First-principles data

B3LYP gives wolframite-type gallium tantalate (ε_biax = -2.4% in the (001) plane) (remark: without LO-TO splitting) a top optical phonon of 865 cm⁻¹.

PET-OMat-S (machine-learned potential) predicts that rock-salt GaTe [Fm-3m] (-3% uniaxial strain along [111], other dimensions held) (remark: without LO-TO splitting) has a top optical phonon of 87 cm⁻¹. In the lab, unstrained GaTe (C2/m) shows a highest zone-centre phonon of 284 cm⁻¹ (Raman scattering).